Computed values

DFT (r2SCAN) run on Pd6InBi2 intermetallic (P-62m, no. 189), (10-10) slab, 6.5 Å film finished: surface energy per unit area = 0.96 J m⁻²
DFT-PBEsol run on Ga4SSb2Sn (Fmm2, no. 42) finished: Voigt–Reuss–Hill shear modulus = 26.23 GPa, VRH Young's modulus = 66.55 GPa, highest Γ-point phonon frequency of the simulation cell = 246.5 cm⁻¹, Poisson's ratio (Voigt–Reuss–Hill average) = 0.269, polycrystalline longitudinal sound velocity = 3.979 km/s, isotropic aggregate VS = 2.238 km/s
DFT-PBEsol run on L12 GaPu3 (311), 4.0 Å film (remark: not the ground state) finished: E_vac − EF = 3.11 eV
r2SCAN+SOC run on Sc3Ga4Ge2 (P-62m) finished: calculated bandgap energy = 0.00 eV
DFT (LDA) run on AgAuBr5ClCs2 (Fmm2, no. 42) finished: calculated bandgap energy = 0.57 eV
MS-B86bl run on Cd4SSe2Te (Pm, no. 6) (remark: doubtful: it includes the strain energy of another functional's geometry) finished: mixing enthalpy with respect to P3m1 Cd2SeS and P3m1 Cd2TeSe = 3.899 meV per atom
MN15-L run on PtNiCu2 (I-4m2) (remark: doubtful: the average over energy may be far from the value at the Fermi level itself, and can even change the other way) finished: density of states within about 0.4 eV of the Fermi energy = 1.063 states/eV per atom
hybrid DFT (HSE06) run on MoNi5 intermetallic (P-62m, no. 189), (10-10) slab, 7.5 Å film finished: density of states within about 0.2 eV of the Fermi energy = 0.562 states/eV per atom
hybrid DFT (HSE06) run on Y2PdGa2 intermetallic (C2/m, no. 12), (010) slab, 4.3 Å film finished: E_vac − EF = 3.45 eV
hybrid DFT (HSE06) run on α-Li2O (110), 14.6 Å film finished: calculated bandgap energy = 4.78 eV [observed: bulk Li2O (Fm-3m): band gap 8.0 eV]
DFT (r2SCAN) run on zirconium iridium platinum silicide Zr2IrPtSi2 (Pmn21, no. 31), (010) slab, 13.1 Å film finished: ⟨dNN⟩ = 2.532 Å, film thickness measured between the outermost atomic centers = 12.74 Å, closest atom–atom distance = 2.340 Å
DFT (r2SCAN) run on Pt3Au2Cu4 intermetallic (C2/m, no. 12), neutral Pt-on-Cu antisite defect (Pt_Cu) (next to 3 Au, 3 Cu and 6 Pt), 36-atom cell finished: mean outward NN displacement Δr around the defect = 0.029 Å, maximum host-atom displacement = 0.077 Å
DFT-PBEsol run on Ge2Mn9Si (P-3m1, no. 164) finished: V/N = 11.4 Å^3/atom
DFT (LDA) run on Rb2CdZn2S4 (C2/m) (remark: doubtful: it includes the strain energy of another functional's geometry) finished: ΔEf = -1.01 eV/atom
HSEsol run on magnesium tin oxide MgSn3O4 (I4mm, no. 107) finished: calculated bandgap energy = 1.61 eV
optPBE-vdW run on Ta3Nb8 intermetallic (C2/m, no. 12), substitutional Hf on the Ta site (Hf_Ta) (site 1 of 2), 11.1% Hf finished: density of states within about 0.4 eV of the Fermi energy = 1.413 states/eV per atom
DFT (r2SCAN) run on Mg2Ni3O8 (C2/m), Cl substituting for O (next to 1 Mg and 2 Ni), 1 in 16 finished: ΔE_sub = 1.32 eV
DFT (r2SCAN) run on barium calcium fluoride Ba4CaF10 (I4/m, no. 87), (100) slab, 9.5 Å film finished: calculated smallest direct gap = 4.578 eV
DFT (LDA) run on Ag4In5 (C2/m), (100) surface, 15.0 Å film finished: E_vac − EF = 4.38 eV
LDA+SOC run on radium strontium sulfide RaSr3S4 (Cmmm, no. 65) finished: bulk modulus = 55 GPa
DFT (LDA) run on LaZr8 intermetallic (I4/mmm, no. 139) finished: density of states within about 0.2 eV of the Fermi energy = 1.534 states/eV per atom
OFR2 run on yttrium ruthenium iridium selenide Y8RuIrSe6 (Immm, no. 71) finished: calculated bandgap energy = 0.00 eV
DFT (r2SCAN) run on Zr2RhPt3Si4 (P-4m2), W substituting for Zr, 1 in 8 finished: density of states within about 0.4 eV of the Fermi energy = 0.304 states/eV per atom
DFT (LDA) run on calcium magnesium selenide CaMg5Se6 (C2/m, no. 12) (remark: doubtful: it includes the strain energy of another functional's geometry) finished: ΔEf = -1.48 eV/atom
DFT (r2SCAN) run on GeRuSi (001) (P4/nmm, no. 129), 21.5 Å film finished: density of states within about 0.2 eV of the Fermi energy = 0.325 states/eV per atom
DFT (LDA) run on cubic Laves phase Co2Ti, substitutional Cu on the Ti site (Cu_Ti), 1 in 8 (remark: doubtful: it includes the strain energy of another functional's geometry) finished: ΔE_sub = 1.32 eV
vdW-DF3-opt1 run on Pt2S4SeTaTe (Cm, no. 8) finished: density of states within about 0.4 eV of the Fermi energy = 0.284 states/eV per atom
DFT (r2SCAN) run on CaIn2Bi2 (P63/mmc), (0001) surface, 9.2 Å film finished: E_vac − EF = 4.05 eV
DFT-PBEsol run on AsCa2H (100) (P4/nmm, no. 129), 4.4 Å film finished: ionization potential = 3.61 eV
DFT (r2SCAN) run on Sn3GeO8 (C222), In substituting for Sn (site 2 of 2), 1 in 9 finished: lattice constant a = 5.570 Å, lattice parameter b = 9.890 Å, length of lattice vector c = 5.589 Å, avg. dopant–NN distance (6 neighbors) = 2.129 Å, relative change in volume per atom = 0.680 %
DFT (r2SCAN) run on L21 Au2DyIn finished: density of states within about 0.2 eV of the Fermi energy = 2.115 states/eV per atom, mean Fermi speed = 1.946 10⁵ m/s, spin polarization near EF = -80.43 %, max. atomic spin moment ms = 4.679 Bohr magnetons
DFT (r2SCAN) run on magnesium copper aluminum germanide Mg3CuAl3Ge2 (P31m, no. 157), substitutional Ni on the Ge site (Ni_Ge), 1 in 6 finished: lattice constant a = 6.669 Å, length of lattice vector c = 3.954 Å, avg. dopant–NN distance (9 neighbors) = 2.639 Å, relative change in volume per atom = -1.787 %